Simulation summary

crystal; symmetry; case; theory; remark; result; measured
Cd3HgTe4; Pm-3m; -; PBEsol; -; volume 27.0 Å³ per atom; -
Zr2Hf2Se7Te; #8; uniaxially strained by -1% along [001]; r²SCAN+D3(BJ); -; "lattice constant a 26.04 Å; lattice constant b 3.799 Å; lattice constant c 6.505 Å; density 6.496 g/cm³; mean distance to the nearest neighbour 2.682 Å; shortest distance from Zr to its first shell of neighbours 2.667 Å"; -
PtRu; #123; -; MACE-MPA-0 (machine-learned potential); -; volume 14.6 Å³ per atom; -
Na3TaSeTe3; R3m; -; MVS; -; hole mass (harmonic mean over directions) 0.464 m_e; -
Pt2Si3; P63/mmc; +2% biaxial strain in the (10-10) plane; SevenNet-l3i5 (machine-learned potential); -; volume 16.3 Å³ per atom; -
langasite-type Fe3Sr3Si2SbO14; -; ferromagnetic alignment; PBEsol; -; largest spin moment on one atom 3.567 μB; Fe3Sr3Si2SbO14 (P321): ordered moment = 4.31 μB (for Fe, 1.8 K, neutron powder diffraction)
ZnPbMg2Te4; #6; uniaxially strained by +1.5% along [100]; PET-MAD-S 1.6 (machine-learned potential); -; "energy relative to the unstrained cell 0.744 meV/atom; uniaxial stress, positive in tension 0.470 GPa"; -
C8H4N2S2; P21/c; at 6 GPa; PET-OMAD-S+D3(BJ) (machine-learned potential); -; lowest optical phonon at the zone centre (negative if imaginary) 45.12 cm⁻¹; -
Ga2InBP4; #115; -; LAK; doubtful: it includes the strain energy of another functional's geometry; formation energy -0.28 eV per atom; -
Ba2ZnAsBi; #11; -; r2SCAN; -; volume 36.3 Å³ per atom; -
ZnCd4S5; #119; -0.8% (001) biaxial strain; HSE06; -; "onset of strong absorption (10 per μm) 3.566 eV; reflectance at 589 nm 17.57 %; refractive index at 589 nm 2.443; refractive index at 193 nm 3.030; extinction coefficient at 193 nm 1.186"; -
ZnCrTi2; #123; -; MACE-MPA-0 (machine-learned potential); without LO-TO splitting; highest zone-center phonon frequency 226 cm⁻¹; -
MgGeF6 (magnesium hexafluorogermanate); #163; -; r2SCAN; doubtful; hole mass (harmonic mean over directions) 7.311 m_e; -
high-temperature barium metasilicate; -; -2.4% (001) biaxial strain; SCAN0; -; "onset of strong absorption (10 per μm) 8.530 eV; reflectance at 589 nm 5.834 %; refractive index at 589 nm 1.637; extinction coefficient at 589 nm 0.000; refractive index at 193 nm 1.779; extinction coefficient at 193 nm 0.000"; unstrained BaSiO3 (P212121): refractive index = 1.67
C11H24Cl6In2Te2; #2; -; LDA; doubtful: it includes the strain energy of another functional's geometry; formation energy -0.36 eV per atom; -
Na3TaSe4; I-42m; -; HSE06; -; formation energy -1.09 eV per atom; -